Computed values

Within PET-OMAD-S (machine-learned potential), B$_6$Lu$_2$Zr (R$\bar{3}$m) is found to have a bulk modulus of 174 GPa.

CTiV (R3m) was studied in GGA-PBEsol, where its bulk modulus equals 183 GPa.

GaAlP2 (P-4m2) was studied in GGA-PBEsol, where its bulk modulus equals 86 GPa.

Within DFT-LDA, Cs2ICl (P4/mmm) is found to have a bulk modulus of 19 GPa.

Mo$_2$Ta (P$\bar{3}$m1) was studied in EAM (force field), where its bulk modulus equals 245 GPa.

Within PET-OMAD-S (machine-learned potential), Zn2SeS (P-4m2) is found to have a bulk modulus of 69 GPa.

CTiW (P3m1) was studied in GGA-PBEsol, where its bulk modulus equals 257 GPa.

Au$_2$PtSc$_3$ (P$\bar{3}$m1) was studied in PET-OMAD-S (machine-learned potential), where its bulk modulus equals 120 GPa.

Within PET-OMAD-S (machine-learned potential), rock-salt ScN (Fm-3m) (at 6 GPa) is found to have a bulk modulus of 221 GPa. As measured, ScN (Fm-3m) has a bulk modulus of 221 GPa (powder, synchrotron XRD in a diamond anvil cell to 53.9 GPa).

BeTe (F$\bar{4}$3m) was studied in GGA-PBEsol, where its bulk modulus equals 61 GPa. Measurements on it find a bulk modulus of 66.8 GPa.

half-Heusler HfPdSn (F-43m) was studied in PET-OMAD-S (machine-learned potential), where its bulk modulus equals 136 GPa.

Within GGA-PBEsol, Pd (Fm-3m) (at 6 GPa) is found to have a bulk modulus of 236 GPa. Experiment gives Pd (Fm-3m) at ambient pressure a bulk modulus of 180.8 GPa (300 K).

Os (P63/mmc) (at 6 GPa) was studied in GGA-PBE, where its bulk modulus equals 437 GPa. Measurements on Os (hcp, P63/mmc) at ambient pressure find a bulk modulus of 406 GPa (polycrystal, 298 K, isothermal, ultrasonic).

Within MACE-MPA-0 (machine-learned potential), CNTiV (P3m1) is found to have a bulk modulus of 275 GPa.

Within GGA-PBEsol, Cd$_4$S$_3$Te (P$\bar{4}$3m) is found to have a bulk modulus of 55 GPa.

BrCs$_4$I$_3$ (Im$\bar{3}$m) was studied in PET-OMAD-S (machine-learned potential), where its bulk modulus equals 13 GPa.

Within GGA-PBEsol, SiSr$_2$ (Pnma) is found to have a bulk modulus of 31 GPa.

Within PET-OMAD-S (machine-learned potential), W (Im$\bar{3}$m) is found to have a bulk modulus of 295 GPa. Measurements on W (Im-3m) find a bulk modulus of 311 GPa (bcc, single crystal, 300 K, adiabatic).

rock-salt CaS was studied in MACE-MPA-0+D3(BJ) (machine-learned potential), where its bulk modulus equals 60 GPa. In the lab, it shows a bulk modulus of 56.7 GPa (298 K, isothermal).

Within GFN1-xTB (tight binding), 3C-CGe is found to have a bulk modulus of 159 GPa.

Al$_3$CoCu (P3m1) was studied in r²SCAN, where its bulk modulus equals 136 GPa.

Within MACE-MPA-0 (machine-learned potential), AgAl$_2$Cu (Pmm2) is found to have a bulk modulus of 98 GPa.

zinc-blende CdS (F$\bar{4}$3m) was studied in GGA-PBEsol, where its bulk modulus equals 61 GPa. Experimentally, CdS (hexagonal, P63mc) has a bulk modulus of 61.4 GPa (single crystal, 293 K, Reuss value from single-crystal elastic constants).

Within GGA-PBE, AuIn$_2$ (Fm$\bar{3}$m) is found to have a bulk modulus of 53 GPa.